First-principles data

In experiments on Ag2LaSi2 (I4/mmm), the volume is 19.63 Å³/atom (diffraction).
Q: What does DFT-r2SCAN give for Ag2LaSi2 in P4/mmm?
A: The mean atomic volume is 19.9 Å³ per atom.

Q: What does DFT-PBEsol give for tetragonal Be2SSe in No. 122?
A: The elastic Debye temperature θ_D is 548.6 K.

Q: What does DFT-HSE06 give for tetragonal IrRuLaB2 in No. 119?
A: The bulk modulus is 134 GPa.

Task: estimate the DFT-PBEsol result for tetragonal Al6IrNiRh4 in No. 139.
Answer: density of states within about 0.4 eV of the Fermi energy 0.392 states/eV per atom, Hill shear modulus 87.99 GPa, aggregate Young's modulus Y (VRH) 231.7 GPa, elastic modulus C11 354.6 GPa, elastic modulus C12 109.8 GPa and elastic modulus C13 165.9 GPa